DFT results

Calculations on ZrMg4SiO8 [C2/m] with PBE yield a calculated min. direct gap of 3.156 eV.
Calculations on Ba2PCl [R-3m] (+3% biaxial strain in the (10-10) plane, other dimensions held) with PBEsol yield a calculated bandgap of 1.16 eV.
With PW91, we obtain for δ-TiN (ε_[001] = +1%, uniaxial) (remark: without LO-TO splitting) a highest-frequency Γ mode without LO–TO splitting of 509 cm^-1.
With PET-OMat-S (machine-learned potential), we obtain for Rh4PdNiS8 [F-43m] ((001) in-plane biaxial strain of +2.4%, no out-of-plane cell relaxation) an elastic strain energy of 14.41 meV/atom and a mean in-plane normal stress in the tension-positive convention of 5.427 GPa.
With PBEsol, we obtain for NbMoNi6 [P-6m2] (at 2.5 GPa) a unit-cell parameter a of 5.023 Å, a cell parameter along the c axis of 4.226 Å, a density of 9.728 g/cm³, an average nearest-neighbour interatomic distance of 2.487 Å and a mean bond length between the Ni site and its 12 nearest neighbours of 2.535 Å.
Calculations on AgIn2Sr [P4/mmm] (ε_[100] = +1.5%, uniaxial) with PET-OMat-S (machine-learned potential) (remark: without LO-TO splitting) yield a highest-frequency Γ mode without LO–TO splitting of 126 cm^-1.
With rev-vdW-DF2, we obtain for Pb3HgTaP4 [P-43m] (at 8 GPa) an electronic DOS in a window of about ±0.2 eV centered on the Fermi energy of 0.410 states/eV per atom.
With PET-OMat-S+D3(BJ) (machine-learned potential), we obtain for GaIn5PAs5 [P3m1] (under biaxial strain of -0.75% in the (0001) plane) a volume per atom of 26.9 A^3/atom.
With PBE, we obtain for a sheet of Hf2TiSe6 (+1% uniaxial strain in its plane, at right angles to a shortest lattice vector) an EA of 5.18 eV.
With PET-OMat-S (machine-learned potential), we obtain for cubic double perovskite OsCaBa2O6 a volume per atom of 15.1 A^3/atom. Measurements on it find a volume of 14.60 Å³/atom (diffraction).
Calculations on GaSr6N5 [P63/mcm] with MACE-MPA-0 (machine-learned potential) yield a volume per atom of 21.3 A^3/atom. In the lab, GaSr6N5 (P63/mcm) shows a volume of 20.85 Å³/atom (173 K, diffraction).
With SevenNet-0 (machine-learned potential), we obtain for GaCo2Fe [Cmmm] (under biaxial strain of +3% in the (001) plane) a volume per atom of 11.9 A^3/atom. When unstrained GaCo2Fe (Fm-3m) is measured, the volume is 11.80 Å³/atom (diffraction).
With PET-OMAD-S (machine-learned potential), we obtain for Al12MoNbTi2 [Pmmm] (under biaxial strain of -0.5% in the (100) plane) a volume per atom of 15.3 A^3/atom.
Calculations on NaCl-type KF with MACE-MPA-0+D3(BJ) (machine-learned potential) yield a speed of sound (longitudinal, polycrystalline) of 4.699 km s⁻¹, a speed of sound (shear waves, polycrystal) of 2.707 km s⁻¹ and a Debye temperature ΘD from the average sound velocity of 334.5 K. Experimentally, it has a longitudinal speed of sound of 4.64 km/s (298 K), a transverse speed of sound of 2.571 km/s (rock salt, 295 K, Hill average of single-crystal constants, ultrasonic pulse) and a Debye temperature of 336 K (from elastic constants at 4.2 K).
With Stillinger-Weber (force field), we obtain for Cd6S3SeTe2 [P3m1] (under biaxial strain of +2% in the (11-20) plane) an elastic strain energy of 7.074 meV/atom and a mean in-plane normal stress in the tension-positive convention of 1.969 GPa.
Calculations on ordered Sn0.5Ge0.5Se [Pmn21] (at the lattice parameters of SnGeS2) with HSE06 yield a calculated min. direct gap of 1.276 eV.
Calculations on high-temperature tetragonal NbPO5 (under biaxial strain of -3% in the (001) plane) with RPBE yield an elastic strain energy of 17.89 meV/atom and a mean in-plane normal stress in the tension-positive convention of -6.881 GPa.
Calculations on Mg3Sb [Pm-3m] with LDA (remark: doubtful) yield a mean carrier speed at the Fermi energy of 8.664 10⁵ m/s.
With PBE+D3(BJ), we obtain for CuInO2 [P4mm] (at 12 GPa) a volume per atom of 11.2 A^3/atom. As measured, CuInO2 (R-3m) at ambient pressure has a volume of 13.60 Å³/atom (diffraction).
With PW91, we obtain for rock-salt VN [Fm-3m] a ΔEf of -1.01 eV/atom. When VN (Fm-3m) is measured, the formation enthalpy is -1.13 eV/atom (face centred cubic).
Calculations on Hf3ZrO8 [Pmm2] (+2.25% biaxial strain in the (100) plane) with GLLB-SC yield an electron effective mass of 1.28 m_0.
Calculations on ordered Sc0.75In0.25N [R-3m] (ε_[0001] = +0.8%, uniaxial) with PBEsol yield an electron effective mass of 0.41 m_0.
Calculations on ferroelectric LiTaO3 [R3c] (-1% biaxial strain in the (0001) plane) with PBE yield a strain perpendicular to the (0001) plane of 0.613 %.
With HSE06@PBE, we obtain for HgF [I4/mmm] a calculated bandgap of 1.61 eV.